Crystal & Symmetry & System & expt. & Functional & Remark & Result \\
\hline
GeScSbSe₄ & - & 2D sheet, bilayer, 180° twist, Se on top of Sb & - & LDA & - & electron affinity 5.11 eV \\
InScSTe2 & - & sheet & - & PBE+D3(BJ) & doubtful & ionization potential 4.89 eV \\
hexagonal MoTaSe₄ & No. 187 & - & - & LDA & - & density of states within about 0.4 eV of the Fermi level 0.366 states/eV per atom \\
CdCl2 & - & sheet, two layers, turned 180°, Cl over Cl & - & LDA & - & ionization potential 8.13 eV \\
orthorhombic In₃AlPNSb₂ & No. 25 & (1+1) SL & - & revTPSS & - & density of states within about 0.4 eV of the Fermi level 0.280 states/eV per atom \\
hexagonal ZrMoN₂ & No. 187 & - & - & PET-MAD-S 1.6 (machine-learned potential) & - & shear modulus (Hill average) 150.1 GPa; Young's modulus (Hill average) 365.8 GPa; elastic constant C11 420.6 GPa; elastic constant C12 148.3 GPa; elastic constant C13 85.02 GPa; elastic constant C33 469.8 GPa \\
monoclinic HfZrTi₂Si₂Ge₂ & No. 6 & (1+1) SL & - & r2SCAN & - & density 7.082 g/cm³; mean distance to the nearest neighbour 2.574 Å; lattice constant a 5.196 Å; lattice constant b 3.753 Å; lattice constant c 6.817 Å; β of the conventional cell 90.12 ° \\
cubic perovskite caesium cadmium bromide & No. 221 & - & - & PBEsol & - & mean electron effective mass 0.14 electron masses \\
hexagonal VMoN₂ & No. 187 & - & - & PW91 & - & density of states within about 0.4 eV of the Fermi level 0.435 states/eV per atom \\
ZrTiSe4 & P-3m1 & 1 + 1 superlattice & - & PBE+D3(BJ) & - & density of states within about 0.4 eV of the Fermi level 0.267 states/eV per atom \\
WS2 & - & sheet, two layers, turned 180°, S over W & - & HSE06@PBE & - & ionization potential 5.48 eV \\
In₂SeS & - & 2D sheet & - & PBE+D2 & doubtful & ionization potential 6.31 eV \\
Cr₂Se₂Te & - & 2D sheet, double layer, no relative rotation, tellurium above deeper-lying selenium & - & rev-vdW-DF2 & doubtful & work function 5.42 eV \\
lead diiodide (PbI₂) & - & 2D sheet, bilayer, 180° twist, I on top of I & - & HSE03 & - & ionization potential 6.63 eV \\
Ti₂Te₂P & - & 2D sheet & - & r²SCAN+D3(BJ) & - & lattice constant a 3.622 Å; mean distance to the nearest neighbour 2.593 Å; height between the outermost atoms 6.280 Å \\
hexagonal YFeNi₃Pt & No. 187 & - & - & r2SCAN & - & density of states within about 0.4 eV of the Fermi level 0.794 states/eV per atom; spin polarisation near the Fermi level -54.91 %; largest spin moment on one atom 3.018 μB \\
Ga3AlSb2As2 & Pmm2 & 2 + 2 superlattice & - & r2SCAN & - & hole mass (harmonic mean over directions) 0.103 m_e \\
monoclinic LiCuClBr & No. 6 & (1+1) SL & - & LDA & - & computed band gap 1.30 eV \\
ZrS2 & - & sheet, two layers, turned 180°, S over a deeper S & - & PET-OMat-S+D3(BJ) (machine-learned potential) & - & binding energy of the two layers 0.370 J/m² \\
hexagonal LuAuGe & No. 186 & - & volume 19.68 Å³/atom (diffraction) & r2SCAN & - & volume 20.0 Å³ per atom \\
CuAu-ordered Ga2AsSb & P-4m2 & - & - & PBEsol & doubtful: it includes the strain energy of another functional's geometry & formation energy -0.19 eV per atom \\
orthorhombic BaEuCoAgAs₂ & No. 25 & (1+1) SL & - & PBEsol & - & largest spin moment on one atom 6.544 μB \\
Zn6SSe5 & Cm & - & - & PBE & - & volume 23.0 Å³ per atom \\
tetragonal Th₂N₂BrCl & No. 99 & (1+1) SL & - & optB88-vdW & - & volume 20.5 Å³ per atom \\
germanium carbide (GeC) & - & 2D sheet & - & PET-OMAD-S (machine-learned potential) & doubtful: it includes the strain energy of another functional's geometry & formation energy 0.86 eV per atom \\
WReP2 & Pmm2 & - & - & PBEsol & - & density of states within about 0.4 eV of the Fermi level 0.462 states/eV per atom \\
cubic strontium titanium oxide & No. 221 & - & - & GLLB-SC & doubtful & hole mass (harmonic mean over directions) 1.224 m_e \\
trigonal CdHgZn₂S₂Se₂ & No. 156 & (3+3) SL & - & LDA & doubtful: it includes the strain energy of another functional's geometry & formation energy -0.57 eV per atom \\
trigonal GaAlBiSb & No. 156 & (4+4) SL & - & PBEsol & - & formation energy 0.00 eV per atom \\
tetragonal Zr₂SnSiO₈ & No. 119 & - & - & HSE06@PBE & - & computed band gap 5.40 eV \\
Ge₂SbScSe₅ & - & 2D sheet & - & rev-vdW-DF2 & - & computed smallest direct gap 0.771 eV \\
orthorhombic BaSrZrSnO₆ & No. 25 & (2+2) SL & - & rigid-ion Morse (force field) & - & bulk modulus 167 GPa \\